DFT results

Formula; Space group; Method; Formation enthalpy [eV/atom]; lab value
NdPt2Zn4; P42/mnm; r²SCAN; -0.7; -
NaCd4As3; P-3m1; r²SCAN; -0.3; -
Li2VCl4; Imma; r2SCAN+U; -1.9; -
PtCuB; Fddd; r²SCAN; -0.1; -
PtIn6Ga2O8; Fm-3m; r2SCAN+rVV10; -1.7; -
Sc3W15In2; P4/mmm; GGA-PBE; -0.1; -
LaNi2Pt3; P6/mmm; r²SCAN; -0.7; -
AgSeO4; C2/c; r²SCAN; -0.5; -
WRu2Be; Fm-3m; r²SCAN; -0.2; -
Ba3Ca2Sb3; P6_3/mcm; GGA-PBE; -1.0; -
VReCl6; P-31m; r2SCAN+U; -1.2; -
Sr2ZrN2; P-3m1; vdW-DF-cx; -1.1; -
Ag2TiSe3; Cmm2; HSE06+D3; -0.5; -
Ac2NiFeO6; Fm-3m; r²SCAN; -2.6; -
Ba2Fe(CN)6; P-3; r2SCAN+rVV10; -0.5; -
Ba3CoO5; I4/mcm; r2SCAN+rVV10; -2.5; -
Na3Mn4O8; C2/m; r²SCAN; -2.1; -
Ag2HgSnS4; Pmn2_1; GGA-PBE; -0.2; -
W8AlGe; Cmmm; GGA-PBE; 0.1; -
cubic perovskite caesium calcium chloride; Pm-3m; r2SCAN0; -2.7; -
CoAs2O6; P-31m; r²SCAN; -1.3; -
MoReCl7; P2/c; r2SCAN+U+rVV10; -1.0; -
Rb3AuTe; Cmcm; r2SCAN+rVV10; -0.7; -
Ca3Ni5Si; P-3m1; r²SCAN; -0.3; -
ordered Zr0.5Ti0.5Hg0.5Zn0.5; F-43m; r²SCAN; -0.1; -
NaBa2AsTe; P4/nmm; r2SCAN+rVV10; -1.4; -
NaCaAl4; R-3m; r²SCAN; -0.2; -
Rb2CuGaI6; P1; r2SCAN+rVV10; -0.9; -
Na3WN3; Aem2; r²SCAN; -0.6; Na3WN3 (Cc): formation enthalpy = -358.7 kJ/mol (high-temperature calorimetry)
K3Fe2S4; P1; r²SCAN; -1.1; -
CaBe2Sb2; P-3m1; HSE; -0.4; -
tetragonal dimagnesium titanate; -; HSE; -3.0; Mg2TiO4 (Fd-3m): formation enthalpy = -2164 kJ/mol, or -3.2041 eV/atom (298 K)